Computed values

VRuCoPt [Pmmm] by DFT-PBEsol (remark: without LO-TO splitting) -> top zone-centre optical mode 251 1/cm
silicon dioxide [Ama2], at 16 GPa by DFT-PBEsol -> electron band mass 0.48 mₑ [lab value: SiO2 (amorphous): electron mass 0.5 m_e (film, tunnelling effective mass, thermally grown thin oxide, Fowler-Nordheim tunnelling)]
strontium hexafluoroaurate(V) [P-4m2] by rev-vdW-DF2 -> mean atomic volume 17.0 Å³ per atom
Fe2Sn [P-3m1], no spin by hybrid DFT (HSE06) (remark: doubtful: it includes the strain energy of another functional's geometry) -> ΔE relative to the FM-initialized calculation 1398 meV per Fe atom
Hf2NbVN4 [P-1], P-1 order with 60% unlike pairs by HSEsol (remark: doubtful: it includes the strain energy of another functional's geometry) -> energy relative to the ordered Cm structure -3.382 meV per atom
ZnZrN2 [I41/amd] by DFT-PBEsol -> compression modulus 183 GPa
CmCl3 [P63/m] by r2SCANh -> magnetic moment 1.75 μB/atom
K3NaNb4O12 [Im-3m], -3.6% biaxial strain in the (111) plane, other dimensions held by DFT (r2SCAN) (remark: doubtful: the result may have an error that comes from the set-up or the analysis) -> electron band mass 0.40 mₑ
lanthanum pentanickel [P6/mmm], on the lattice of PuNi5 by PBEsol+DMFT -> theoretical E_g 0.00 eV [lab value: unstrained LaNi5 (P6/mmm): band gap 0 eV (a metal, no gap)]
elemental fluorine [R-3m], at 4 GPa by vdW-DF2 -> electron band mass 1.17 mₑ
LaY3Ag4O4 [I4mm], -1% biaxial strain in the (100) plane by DFT (r2SCAN) -> mean atomic volume 18.8 Å³ per atom
Fe2CoMn3 [P2/m], -1% biaxial strain in the (010) plane by DFT-PBEsol -> magnetic moment 0.00 μB/atom
Li7Al3 [C2/m] by DFT-PBEsol (remark: doubtful) -> average DOS within approximately ±0.2 eV of the Fermi level 0.280 states/eV per atom
Fe3NiSi4 [R3], at 2.5 GPa by DFT-PBEsol -> ΔV/V -1.055 %
Ta2Mn4FeIr [Pm] by DFT (LDA) (remark: not the ground state) -> average DOS within approximately ±0.2 eV of the Fermi level 1.170 states/eV per atom, spin polarization P close to the Fermi level -8.46 %, maximum atom-resolved spin moment 1.265 μ_B
Al2Ir [I41/amd], on the lattice of Al2Cu by SG4 -> average DOS within approximately ±0.2 eV of the Fermi level 0.385 states/eV per atom
LaOs2Ge2 [I4/mmm] by MACE-MPA-0 (machine-learned potential) -> compression modulus 119 GPa
iridium monosilicide [P21/c] by DFT-PBEsol -> heat of formation -0.70 eV per atom [lab value: IrSi (Pnma): formation enthalpy -134 kJ/mol (298 K)]
Fe8Au [Immm], spins alternating (001) planes by DFT (LDA) -> magnetic moment 0.00 μB/atom
MnCo2Tl3 [P4/mmm] by SevenNet-0 (machine-learned potential) -> compression modulus 75 GPa
Cu4ScInAl2S4Se4 [C2], +2% biaxial strain in the (100) plane by CHGNet 0.3.0 (machine-learned potential) -> strain energy per atom 2.816 meV per atom, avg. in-plane stress (+ = tension) 1.070 GPa
Hf2VS2Se4 [Cm] by HSE06+D3(BJ) -> magnetic moment 0.15 μB/atom
Co2Ag3Al3 [P4/mmm], at 5 GPa by DFT-PBEsol -> average DOS within approximately ±0.2 eV of the Fermi level 0.464 states/eV per atom, spin polarization P close to the Fermi level 5.47 %, maximum atom-resolved spin moment 0.449 μ_B, magnetocrystalline anisotropy energy (positive for an easy axis) -0.002 meV per atom, K_MCA (> 0 for an easy axis) -0.026 MJ/m³, μ_orb of the most magnetic element 0.022 μ_B
BAlAs2 [P3m1] by hybrid DFT (HSE06) -> theoretical minimum direct band gap 0.721 eV